Simulation summary

Experimentally, AgSb2F12 (P-1) has a volume of 14.65 Å³/atom (diffraction). rVV10 gives silver(II) hexafluoroantimonate (P-1) a volume per atom of 14.5 A^3/atom.
SevenNet-0+D3(BJ) (machine-learned potential) gives AgF₂H (R-3m) a volume per atom of 14.0 A^3/atom.
r²SCAN gives Ba₃Ge₂O₉Si (R-3m) a volume per atom of 12.8 A^3/atom.
r²SCAN predicts that dithallium triselenide (C2/c) has a volume per atom of 28.8 A^3/atom.
PET-MAD-S 1.6 (machine-learned potential) gives C₆Ga₅In₃ (Pm) a volume per atom of 14.5 A^3/atom.
PET-MAD-S 1.6+D3(BJ) (machine-learned potential) gives Al5InGa2P2As6 (Cm) a volume per atom of 22.6 A^3/atom.
r²SCAN gives GaGe₃In₄Zn₄ (P1) a volume per atom of 20.0 A^3/atom.
r²SCAN gives AuSbSrTe₃ (P2₁/m) a volume per atom of 31.9 A^3/atom.
SevenNet-l3i5 (machine-learned potential) predicts that Fe8Pt4NiPd (Amm2) has a volume per atom of 12.1 A^3/atom.
HISS gives Au₃BaTl₃ (Pmmn) a volume per atom of 26.0 A^3/atom.
HSE06 gives Pt8AgAu (P2/m) a volume per atom of 15.5 A^3/atom.
PBEsol predicts that Ta2NbO6 (P42/mnm) has a volume per atom of 11.7 A^3/atom.
MACE-MPA-0 (machine-learned potential) gives Ni₂Si₂Yb (Fmmm) a volume per atom of 15.2 A^3/atom.
PBEsol gives Si₆TiV₂ (C222) a volume per atom of 12.9 A^3/atom.
HSE06 gives Br₃Cl₃K₂S (Fmm2) a volume per atom of 29.2 A^3/atom.
PBEsol gives AgAuSeSiSrTe₃ (P1) a volume per atom of 28.5 A^3/atom.
r²SCAN gives Fe₂NiPt (I4/mmm) a volume per atom of 12.6 A^3/atom.
HSE06 predicts that NaNbRhIn (F-43m) has a volume per atom of 16.9 A^3/atom.
r²SCAN gives La6Hf2Sc (Immm) a volume per atom of 31.2 A^3/atom.
PBEsol predicts that Pb5STe2Se2 (Imm2) has a volume per atom of 29.9 A^3/atom.
PBEsol predicts that CoGeTi (Pnma) has a volume per atom of 13.4 A^3/atom.
As measured, BaIrO3 (Pm-3m) has a volume of 13.79 Å³/atom (diffraction). MACE-MPA-0 (machine-learned potential) gives barium iridium trioxide (P6₃mc) a volume per atom of 15.2 A^3/atom.
HSE06 predicts that KRbGeI4 (Cmcm) has a volume per atom of 44.8 A^3/atom.
PBEsol predicts that Au₃CuTi₂ (P4mm) has a volume per atom of 15.6 A^3/atom.
PBEsol gives GaNi₂SbZr₂ (I-42d) a volume per atom of 17.6 A^3/atom.
PBEsol gives As₁₂Cd₃Ge₅SnZn₃ (P1) a volume per atom of 24.1 A^3/atom.
In the lab, As2O3 (P21/c) shows a volume of 15.30 Å³/atom (diffraction). MACE-MPA-0+D3(BJ) (machine-learned potential) predicts that diarsenic trioxide (P2₁) has a volume per atom of 17.1 A^3/atom.
SevenNet-l3i5 (machine-learned potential) predicts that Hg₂SSeTe₆Zn₆ (Cm) has a volume per atom of 29.3 A^3/atom.
r²SCAN gives Hg₄Mg₆S₂Se₇Te (Pm) a volume per atom of 27.4 A^3/atom.
HSE06 gives ZrSc2Pt3Zn3 (Amm2) a volume per atom of 17.4 A^3/atom.
PET-MAD-S 1.6 (machine-learned potential) gives Si₄W₃ (I4/mmm) a volume per atom of 13.7 A^3/atom.
PBEsol predicts that Al₈Co₃Cu₂Ni₂Pt (I4mm) has a volume per atom of 12.2 A^3/atom.